First-principles data

Ga4GeS4 (space group Pa-3, #205) | HSEsol | average volume per atom 20.6 Å3/atom
ScZrSb2 (space group P4/mmm, #123) | r²SCAN+rVV10 | average volume per atom 24.8 Å3/atom
Ra2Pt2Ag (space group Immm) | PBEsol | average volume per atom 26.6 Å3/atom
YTi3B8 (space group P6/mmm, #191) | r²SCAN | average volume per atom 9.3 Å3/atom
Ni5Be4Si2 (space group P-3m1, #164) | r²SCAN | average volume per atom 9.8 Å3/atom
Cu3MoO6 (space group Pa-3, #205) | r²SCAN | average volume per atom 11.6 Å3/atom
Mg7Ga3Sb3S7 (space group Pmm2) | r²SCAN | average volume per atom 24.6 Å3/atom
V2GaN (space group P63/mmc, #194) | r²SCAN | average volume per atom 11.7 Å3/atom
YCu4Si3 (space group P4/mmm, #123) | r²SCAN | average volume per atom 14.9 Å3/atom
Sm2Au9Al3 (space group C2/c, #15) | r²SCAN | average volume per atom 18.9 Å3/atom
Pd5Ag3Au4 (space group P-4m2, #115) | r²SCAN | average volume per atom 16.3 Å3/atom
Ca4PtGa12 (space group Im-3m, #229) | r²SCAN | average volume per atom 19.2 Å3/atom
ordered AuCd0.75Zn0.25 (space group P-3m1, #164) | r²SCAN | average volume per atom 19.4 Å3/atom
Na2HgGeS4 (space group I-42m) | r²SCAN | average volume per atom 25.2 Å3/atom
beta-K2SO4-type rubidium zinc bromide | r²SCAN+rVV10 | average volume per atom 34.2 Å3/atom [measured: Rb2ZnBr4 (Pna21): volume = 35.64 Å³/atom (diffraction)]
La3Co2NbO9 (space group P21/c) | r²SCAN+U | average volume per atom 12.9 Å3/atom